TaNi2TeSe (Pnma) was studied in r2SCAN+rVV10, where its mean atomic volume equals 18.5 Å³/atom.
Pr4Pt16B3 (Pmm2) was studied in r2SCAN+rVV10, where its mean atomic volume equals 16.9 Å³/atom.
Within r2SCAN, stronadelphite (strontium fluoroapatite) is found to have a mean atomic volume of 14.2 Å³/atom. Measurements on it find a volume of 14.05 Å³/atom (diffraction).
Within r2SCAN, cubic TlAlO2 (Fd-3m) is found to have a mean atomic volume of 16.0 Å³/atom. When TlAlO2 (R-3m) is measured, the volume is 14.90 Å³/atom (diffraction).
Within r2SCAN, orthorhombic BIT (Bi4Ti3O12) (Aea2) is found to have a mean atomic volume of 12.9 Å³/atom. Experiment gives Bi4Ti3O12 (Fmmm) a volume of 12.97 Å³/atom (diffraction).
Within r2SCAN+rVV10, Ba7PbCl16 (Pmmm) is found to have a mean atomic volume of 31.7 Å³/atom.
trigonal silver hexachloroplatinate(IV) (Ag2PtCl6) (P-31m) was studied in r2SCAN+D4, where its mean atomic volume equals 22.0 Å³/atom.
Within r2SCAN, DyYO2Te (P21/c) is found to have a mean atomic volume of 19.3 Å³/atom.
orthorhombic LuNiSn4 (Cmcm) was studied in r2SCAN, where its mean atomic volume equals 22.5 Å³/atom.
NaCl-type ytterbium(II) sulfide was studied in r2SCAN+rVV10, where its mean atomic volume equals 21.1 Å³/atom. When it is measured, the volume is 22.87 Å³/atom (diffraction).
tetragonal ScNbGe (P4/nmm) was studied in r2SCAN, where its mean atomic volume equals 19.0 Å³/atom.
tetragonal Sn2SbTe (P4/mmm) was studied in PBEsol, where its mean atomic volume equals 29.4 Å³/atom.
Within r2SCAN+U, tetragonal chromium antimonate (CrSbO4) (I41md) is found to have a mean atomic volume of 10.8 Å³/atom.
orthorhombic Li3AgTe4 (Pnma) was studied in r2SCAN+rVV10, where its mean atomic volume equals 26.0 Å³/atom.
CaSn2N2 (P-3m1) was studied in optB86b-vdW, where its mean atomic volume equals 17.7 Å³/atom.
Within r2SCAN, tetragonal lithium metaperiodate (LiIO4) (I-4) (no spin) is found to have a mean atomic volume of 19.1 Å³/atom. In the lab, LiIO4 (P21/c) shows a volume of 14.40 Å³/atom (diffraction).